First-principles data

Formula & Space group & Case & experimental value & Method & Remark & Result \\
\hline
ZrTi3O8 & C222 & +2.4% biaxial strain in the (010) plane & - & PET-MAD-S 1.6+D3(BJ) (machine-learned potential) & - & volume 12 A^3/atom \\
monoclinic As$_{3}$Ga$_{2}$AlN$_{6}$ & Cm & - & - & PBEsol & - & average distance from the As site to its 4 nearest neighbors 2.190 Å \\
NiBi & Fm-3m & on the lattice of CuBi & - & PBE & - & net spin moment 0.0 μB/atom \\
tetragonal CuInTe$_{2}$ & I-42d & +1.5% biaxial strain in the (110) plane & - & PBE & - & elastic strain energy 3.309 meV/atom; ⟨σ$_{∥}$⟩ (tension positive) 1.170 GPa \\
hexagonal Na$_{6}$AsBi & P-6m2 & - & - & SevenNet-0 (machine-learned potential) & - & enthalpy of formation -0.4 eV per atom \\
Y3GaN4 & R-3m & - & - & WC & - & calculated smallest direct gap 1.325 eV \\
Al4TeSeS2 & P3m1 & - & - & PBE+D3(BJ) & - & unit cell dimension a 3.724 Å; unit-cell edge length c 16.14 Å; ρ$_{calc}$ 3.242 g/cc; average distance from each atom to its closest neighbor 2.439 Å; shortest S nearest-neighbour distance 2.365 Å; largest S–ligand distance in the first coordination shell 2.366 Å \\
tetragonal MgCdTe$_{2}$ & P4/mmm & -0.5% uniaxial strain along [001] & - & PET-OMAD-S (machine-learned potential) & - & frequency of the lowest Γ-point optical mode (negative values denote imaginary frequencies) 25.29 cm^-1 \\
orthorhombic NiCu & Fdd2 & - & - & RPBE & - & volume 12 A^3/atom \\
tetragonal ZrO$_{2}$ & - & +1.2% biaxial strain in the (001) plane & unstrained ZrO2 (tetragonal, P42/nmc): band gap = 5.8 eV & GW (G0W0 from PBE) & - & calculated E$_{gap}$ 5.3 eV \\
MgZnO2 & P4/mmm & +2% uniaxial strain along [100] & - & TPSS & - & electron effective mass 0.26 mₑ \\
rock-salt NaCl & - & - & a = 5.63 Å (X-ray diffraction), density = 2.18 g/cm³ & r2SCAN & - & unit cell dimension a 5.586 Å; ρ$_{calc}$ 2.227 g/cc; average distance from each atom to its closest neighbor 2.793 Å \\
mixed-valence perovskite CsAuI$_{3}$ & - & -1.2% biaxial strain in the (100) plane & unstrained CsAuI3 (I4/mmm): volume = 41.49 Å³/atom (297 K, diffraction) & MACE-MPA-0+D3(BJ) (machine-learned potential) & - & volume 41 A^3/atom \\
tetragonal Pb$_{2}$ZrNbO$_{6}$ & P4mm & - & - & PBEsol & - & near-Fermi-level density of states (DOS, window half-width ≈ 0.2 eV) 0.436 states/eV per atom \\
vacancy-ordered double perovskite Rb$_{2}$TeCl$_{6}$ & - & -3.6% biaxial strain in the (001) plane & unstrained Rb2TeCl6 (Fm-3m): optical gap = 2.38 eV (300 K, diffuse reflectance) & AM05 & - & calculated E$_{gap}$ 2.3 eV \\
BaAgAs & P63/mmc & - & volume = 27.32 Å³/atom (diffraction) & PET-OMat-S (machine-learned potential) & - & volume 29 A^3/atom \\
monoclinic PdBr$_{2}$ & C2/c & +2.4% shear strain between [001] and [010] & - & LDA & doubtful: the gap is so narrow that the bands may be inverted & hole eff. mass (directional harmonic avg.) 1.109 mₑ \\
monoclinic CdMg$_{3}$F$_{8}$ & C2/m & - & - & LDA & doubtful: it includes the strain energy of another functional's geometry & enthalpy of formation -3.4 eV per atom \\
tetragonal PbTiO$_{3}$ & P4/mbm & - & - & HSE06 & - & calculated smallest direct gap 2.781 eV \\
BaNi2GeAs & C2/m & - & - & SevenNet-0 (machine-learned potential) & without LO-TO splitting & highest-frequency Γ mode without LO–TO splitting 247 cm^-1 \\
monoclinic SnGeSi & Pm & - & - & PBE & - & volume 26 A^3/atom \\
rhombohedral In$_{2}$AlGaO$_{6}$ & R3 & - & - & PBEsol & - & volume 11 A^3/atom \\
cubic CoNiCuAl & F-43m & - & - & MACE-MPA-0 (machine-learned potential) & not the ground state & enthalpy of formation -0.2 eV per atom \\
BO$_{2}$N & - & two-dimensional (2D) nanosheet, +0.5% uniaxial strain in its plane, at right angles to a shortest lattice vector & - & PBE0@PBE & doubtful & ionisation energy 9.1 eV \\